HfTaTi2O8 (Cmmm); WC (remark: doubtful); DOS within ~0.4 eV of E_F 0.343 states/eV per atom; near-E_F spin polarization 54.92 %
TaNbW2S8 (P1), (100) plane strained biaxially by -3%; r2SCAN (remark: doubtful: the average over energy may be far from the value at the Fermi level itself, and can even change the other way); DOS within ~0.4 eV of E_F 0.401 states/eV per atom
CuMgS2 (P-6m2); PBE+D3; DOS within ~0.4 eV of E_F 0.463 states/eV per atom
ferberite (FeWO4) (P2/c), +1.5% shear strain between [100] and [010]; PBE; DOS within ~0.4 eV of E_F 0.452 states/eV per atom; near-E_F spin polarization -99.80 %; max. atomic spin moment m_s 3.555 μB [expt.: unstrained FeWO4 (P2/c): ordered moment 4.75 μB (for Fe, 30 K, neutron powder diffraction)]
CoNi3Si8 (C2/m), +2% biaxial strain in the (100) plane; PBEsol; DOS within ~0.4 eV of E_F 0.222 states/eV per atom; E_strained − E_unstrained 10.21 meV atom⁻¹; average in-plane normal stress (+ tensile, − compressive) 6.291 GPa
MoRuN2 (Cmc21), +2% biaxial strain in the (001) plane; PBEsol; DOS within ~0.4 eV of E_F 0.648 states/eV per atom
Sn4Si4C5Ge3 (P3m1), +2.4% biaxial strain in the (0001) plane; LDA; DOS within ~0.4 eV of E_F 0.166 states/eV per atom
Al6N5Sb (P3m1); PBE (remark: doubtful); DOS within ~0.4 eV of E_F 0.107 states/eV per atom
ZrNbCN (P4mm), P4mm order with 17% unlike pairs; PBE; DOS within ~0.4 eV of E_F 0.382 states/eV per atom
tetragonal pentatantalum trisilicide; WC; DOS within ~0.4 eV of E_F 0.361 states/eV per atom
TiMoN2 (P-3m1), P-3m1 configuration, 25% heteroatomic pairs; r2SCAN; DOS within ~0.4 eV of E_F 0.327 states/eV per atom
Co3ZnN (Pm-3m), spins ferromagnetic; r2SCAN; DOS within ~0.4 eV of E_F 0.553 states/eV per atom; near-E_F spin polarization -51.09 %; max. atomic spin moment m_s 1.244 μB
Sn3GePb3 (Cm); LDA; DOS within ~0.4 eV of E_F 0.138 states/eV per atom
TaSi5C3Ge3 (Cm); LDA; DOS within ~0.4 eV of E_F 0.306 states/eV per atom
WFeCu2Sb2 (P4mm); PBE (remark: doubtful: the average over energy may be far from the value at the Fermi level itself, and can even change the other way); DOS within ~0.4 eV of E_F 0.712 states/eV per atom
ScHfMo2Ga2 (Amm2), under uniaxial strain of +3% in the [010] direction, other dimensions fixed; PBE (remark: doubtful: the average over energy may be far from the value at the Fermi level itself, and can even change the other way); DOS within ~0.4 eV of E_F 0.727 states/eV per atom